DFT results

Task: estimate the PBE result for ZrSiO4 (Cmmm, #65).
Answer: bulk modulus K 231 GPa
As measured, ZrSiO4 (zircon, I41/amd) has a bulk modulus of 227 GPa (single crystal, 298 K, assumed K' of 6.5; data considered anomalous, high-pressure X-ray diffraction).

Q: What does PET-OMat-S (machine-learned potential) give for FeCo4Ni3 (P-4m2)?
A: The bulk modulus K is 182 GPa.

Task: estimate the SevenNet-0 (machine-learned potential) result for Hf3Mo3C2N4 (P-3m1).
Answer: bulk modulus K 248 GPa

Task: estimate the PET-OMat-S (machine-learned potential) result for Co2Ag3Ru (P2/m, #10).
Answer: bulk modulus K 118 GPa

Q: What does PBE give for ordered SnS0.5Se0.5 (R-3m, #166) (in the unit cell of Ge2SSe)?
A: The bulk modulus K is 111 GPa.

Q: What does PBEsol give for L12 Fe3Pd (Pm-3m, #221)?
A: The bulk modulus K is 185 GPa.

Q: What does r2SCAN+D3(BJ) give for Nb?
A: The bulk modulus K is 183 GPa.
Experiment gives it a bulk modulus of 171 GPa (bcc).

Q: What does LDA give for C (Fd-3m)?
A: The bulk modulus K is 460 GPa.
In the lab, C (Fd-3m) shows a bulk modulus of 443 GPa (diamond, 298 K).

Q: What does PET-OMat-S (machine-learned potential) give for GaB3SbAs3 (R3m, #160)?
A: The bulk modulus K is 95 GPa.

Q: What does PBEsol give for ordered In0.5Ga0.5Sb0.25As0.75 (Pm, #6)?
A: The bulk modulus K is 57 GPa.

Q: What does LDA give for NaCl-type SnSe?
A: The bulk modulus K is 60 GPa.
When SnSe (alpha-SnSe, GeS type, orthorhombic Pnma) is measured, the bulk modulus is 31.1 GPa (synchrotron powder XRD in DAC).

Q: What does MACE-MPA-0 (machine-learned potential) give for MnFe2Ni3 (P2/m, #10)?
A: The bulk modulus K is 158 GPa.

Q: What does PET-OMAD-S (machine-learned potential) give for PtZnGe2 (P-3m1, #164)?
A: The bulk modulus K is 85 GPa.

Task: estimate the PBE result for Ba2S3 (I4_1md, #109).
Answer: bulk modulus K 33 GPa

Q: What does PET-OMat-S (machine-learned potential) give for TiTaMo2 (P4/mmm, #123)?
A: The bulk modulus K is 188 GPa.

Task: estimate the PET-MAD-S 1.6 (machine-learned potential) result for ordered Sn0.5Si0.5O2 (F-43m, #216).
Answer: bulk modulus K 122 GPa

Task: estimate the revPBE result for Cu.
Answer: bulk modulus K 127 GPa
When it is measured, the bulk modulus is 140 GPa (293 K, soft).

Q: What does PET-OMat-S (machine-learned potential) give for NbTiGe2 (Pmmm)?
A: The bulk modulus K is 133 GPa.

Q: What does SevenNet-0 (machine-learned potential) give for Cd2Ge2N3Cl3 (R3, #146)?
A: The bulk modulus K is 60 GPa.

Task: estimate the PBEsol result for Th3Al2 (P4/mbm, #127).
Answer: bulk modulus K 70 GPa

Task: estimate the PET-OMat-S (machine-learned potential) result for RbHg4As3 (P4/mmm, #123) (remark: doubtful: it relaxed to a cell whose proportions differ from the given one's by over 8%).
Answer: bulk modulus K 31 GPa

Task: estimate the PBE result for WNb3 (P4/mmm).
Answer: bulk modulus K 201 GPa

Task: estimate the SevenNet-0 (machine-learned potential) result for CuBiTe2 (R-3m).
Answer: bulk modulus K 56 GPa

Q: What does PBE+D3(BJ) give for ordered W0.5Mo0.5SeTe (P-6m2, #187)?
A: The bulk modulus K is 54 GPa.